Calculated properties

CsICl2 [R-3m] was studied in PBEsol, where its mean electronic relative permittivity equals 3.538, its long-wavelength refractive index (mean over directions) equals 1.881 and its birefringence (extraordinary less ordinary index) equals 0.472. Experimentally, CsICl2 (R-3m) has a refractive index of 1.611 (at 589 nm, in the basal plane). Within r2SCAN, KGaGeSe2S2 [C2] is found to have a mean electronic relative permittivity of 4.898 and a long-wavelength refractive index (mean over directions) of 2.213. Within r2SCAN+D3(BJ)-ATM, LiICl2 [P63/mmc] (remark: doubtful) is found to have a mean electronic relative permittivity of 3.741 and a long-wavelength refractive index (mean over directions) of 1.934. BaSrCa2O8 [C2/m] was studied in r2SCAN, where its mean electronic relative permittivity equals 3.277 and its long-wavelength refractive index (mean over directions) equals 1.810. Within r2SCAN, Cd2SeS [Cmmm] is found to have a mean electronic relative permittivity of 5.613 and a long-wavelength refractive index (mean over directions) of 2.369. Measurements on Cd2SeS (alloy, P63mc) find a refractive index of 2.35 (film, transmission). LiAgInCl3 [Imm2] was studied in PBEsol, where its mean electronic relative permittivity equals 4.628 and its long-wavelength refractive index (mean over directions) equals 2.151. Rb2K3LiO2Te [Pmm2] was studied in r2SCAN+D4 (remark: doubtful), where its mean electronic relative permittivity equals 3.146 and its long-wavelength refractive index (mean over directions) equals 1.774. Within r2SCAN+D3(BJ), carbon dioxide [C2] ((001)-plane biaxial strain: -2%) is found to have a mean electronic relative permittivity of 2.702 and a long-wavelength refractive index (mean over directions) of 1.644. As measured, unstrained CO2 (solid, Pa-3) has a refractive index of 1.41 (at 589 nm). half-Heusler ZrRuTe was studied in N12 (remark: doubtful), where its mean electronic relative permittivity equals 16.99 and its long-wavelength refractive index (mean over directions) equals 4.122. Within PBEsol, Ga4Se3S5 [P1] ((001)-plane biaxial strain: -2.4%) (remark: doubtful) is found to have a mean electronic relative permittivity of 8.765 and a long-wavelength refractive index (mean over directions) of 2.961. Cs2LiInCl6 [P-3m1] was studied in LDA, where its mean electronic relative permittivity equals 2.961, its long-wavelength refractive index (mean over directions) equals 1.721 and its birefringence (extraordinary less ordinary index) equals 0.011. Within r2SCAN, PbMg3Zn2Se6 [Cm] is found to have a mean electronic relative permittivity of 6.340 and a long-wavelength refractive index (mean over directions) of 2.518. Within LDA, NaIn2GaF6 [Fm-3m] is found to have a mean electronic relative permittivity of 3.600, a long-wavelength refractive index (mean over directions) of 1.897 and a birefringence (extraordinary less ordinary index) of 0.000. CaHfO3 [R-3] was studied in LDA, where its mean electronic relative permittivity equals 3.985, its long-wavelength refractive index (mean over directions) equals 1.996 and its birefringence (extraordinary less ordinary index) equals -0.114. CdMg2O3 [P3m1] was studied in r2SCAN, where its mean electronic relative permittivity equals 3.556 and its long-wavelength refractive index (mean over directions) equals 1.886. Ca3NbVO8 [Cm] was studied in r2SCAN+D3(BJ), where its mean electronic relative permittivity equals 3.573 and its long-wavelength refractive index (mean over directions) equals 1.890.